Computed values

Formula & Symmetry & Case & experimental value & Method & Remark & Result \\
\hline
Ga$_3$Al$_2$As$_5$ & R3m & - & - & MACE-MPA-0+D3(BJ) (machine-learned potential) & - & V/N 22.8 Å³/atom \\
BiSb$_3$Te$_6$ & Pm & - & BiSb3Te6 (alloy, R-3m): shear modulus 20 GPa (ultrasonic pulse-echo), Young's modulus 52 GPa (ultrasonic pulse-echo); Bi0.5Sb1.5Te3 (alloy, R-3m): Poisson's ratio 0.28 (polycrystal, melt spun, plasma activated sintered) & MACE-MPA-0+D3(BJ) (machine-learned potential) & - & G$_{Hill}$ 17.67 GPa; modulus of elasticity (Hill average) 45.82 GPa; isotropic Poisson ratio (VRH) 0.297 \\
Mg3Zn2O5 & C2/m & (100) surface, 8.7 Å film & - & PBE & - & surface energy 2.38 J/m2 \\
Sc$_2$PtZn & - & (110) thin film, approx. thickness 9 Å, Mg instead of the outermost Sc & - & PBE & - & density of states within about 0.2 eV of the Fermi energy 0.513 states/eV per atom \\
In$_2$AlPAs$_2$ & Cm & neutral phosphorus monovacancy (V$_{\mathrm{P}}$), supercell of 36 atoms & - & PBE & - & mean outward NN displacement Δr around the defect -0.190 Å; largest atomic shift in the host crystal 0.649 Å \\
Si3C2Ge & I-4m2 & (100) surface, 9.8 Å film & - & PBE & - & electron work function 4.49 eV \\
TiGeO$_4$ & Cmmm & (010) surface plane, 12.9 Å thick film & - & PBEsol & - & surface energy 0.92 J/m2 \\
chalcopyrite AgInS$_2$ & I-42d & (110) surface plane, 4.1 Å thick film & - & PET-OMAD-S (machine-learned potential) & - & surface energy 0.34 J/m2 \\
InGaPAs & Cm & - & - & PBEsol & - & V/N 24.0 Å³/atom \\
GaTe & - & neutral tellurium on the gallium site (Te$_{\mathrm{Ga}}$) in a sheet, Te-rich environment, 36 atoms per supercell & - & PBE+D4 & doubtful: it includes the strain energy of another functional's geometry & formation energy E$_f$ 1.92 eV \\
thortveitite-type In$_2$Ge$_2$O$_7$ & - & - & band gap 4.43 eV & PBE0@PBE & - & computed minimum vertical band gap 4.448 eV \\
rock-salt YAs & - & neutral yttrium monovacancy (V$_{\mathrm{Y}}$), supercell of 32 atoms & - & PBE & - & density of states within about 0.4 eV of the Fermi energy 0.273 states/eV per atom \\
BiSb3Se4Te2 & Pm & sheet, 1 layer & - & LDA & - & valence band maximum below the vacuum level 5.62 eV \\
YNi$_5$ & P6/mmm & - & volume 13.65 Å³/atom (diffraction) & LDA & doubtful & V/N 12.6 Å³/atom \\
WGeSi & I4mm & - & - & PET-OMAD-S (machine-learned potential) & - & V/N 14.1 Å³/atom \\
Mn$_2$Al$_2$PbGe & P4mm & - & - & PBE & doubtful: it includes the strain energy of another functional's geometry & enthalpy of formation 0.11 eV atom⁻¹ \\
ZrHg$_3$ & Pm-3m & zinc atom occupying a zirconium lattice site (Zn$_{\mathrm{Zr}}$), 1 in every 8 substituted & - & PBE & doubtful: it includes the strain energy of another functional's geometry & substitution energy E$_{sub}$ 2.04 eV \\
cubic CdSe & F-43m & (110) surface plane, 8.8 Å thick film & - & PBE & - & surface energy 0.26 J/m2 \\
In2SeS & Pm & - & - & PBE+D3 & - & directional harmonic mean hole mass ⟨1/m$_h$*⟩⁻¹ 0.206 m₀ \\
NiCuAl$_2$ & P4/mmm & (110) surface plane, 8.2 Å thick film & - & PBEsol & - & average nearest-neighbour interatomic distance 2.462 Å; separation of the film's two opposite outermost atomic planes 6.319 Å; closest atom–atom distance 2.384 Å \\
molybdenite (MoS$_2$) & P6$_3$/mmc & bismuth atom occupying a sulfur lattice site (Bi$_{\mathrm{S}}$), 1-in-16 doping, with +3.6% equibiaxial strain parallel to (0001) & - & PBE+D3(BJ) & doubtful: the moment doesn't fit the electron count, so bands are partly filled on this k-mesh & computed energy of the lowest unoccupied state relative to the highest occupied state 0.000 eV \\
Rh & Fm-3m & (111) surface plane, 6.6 Å thick film & - & SevenNet-l3i5 (machine-learned potential) & - & surface energy 1.81 J/m2 \\
MoRu & P-6m2 & - & - & PBE & - & density of states within about 0.4 eV of the Fermi energy 0.946 states/eV per atom \\
Lu$_2$TaNbO$_8$ & Immm & - & - & MACE-MPA-0 (machine-learned potential) & - & enthalpy of formation -3.30 eV atom⁻¹ \\
Zn$_3$SeTe$_2$ & Imm2 & - & - & Stillinger-Weber (force field) & - & V/N 26.4 Å³/atom \\
calcite-type FeCO$_3$ & - & nitrogen atom occupying an oxygen lattice site (N$_{\mathrm{O}}$), with 16.7% nitrogen & - & PBE & - & total magnetic moment per cell 8.784 μ_B; largest single-site spin moment (m$_{max}$) 3.766 μ_B \\
MnCdV$_2$O$_7$ & C2 & - & - & r2SCAN+rVV10 & - & CBM effective mass 1.93 m₀ \\
cubic CdF$_2$ & - & (110) surface plane, 11.2 Å thick film & - & LDA & - & average nearest-neighbour interatomic distance 2.251 Å; separation of the film's two opposite outermost atomic planes 9.435 Å; closest atom–atom distance 2.213 Å \\
FeBC & P6$_3$mc & (10-10) surface plane, 9.4 Å thick film & - & PBE & - & electron work function 4.19 eV \\
InGa$_5$As$_6$ & P3m1 & - & - & PBEsol & - & computed bandgap energy 0.00 eV \\
In$_4$As$_3$Sb & P3m1 & (11-20) surface plane, 6.7 Å thick film & - & PBE & - & computed minimum vertical band gap 0.917 eV \\
In$_2$GaAl$_2$Sb$_5$ & Imm2 & - & - & PBEsol & doubtful: it includes the strain energy of another functional's geometry & enthalpy of formation -0.09 eV atom⁻¹ \\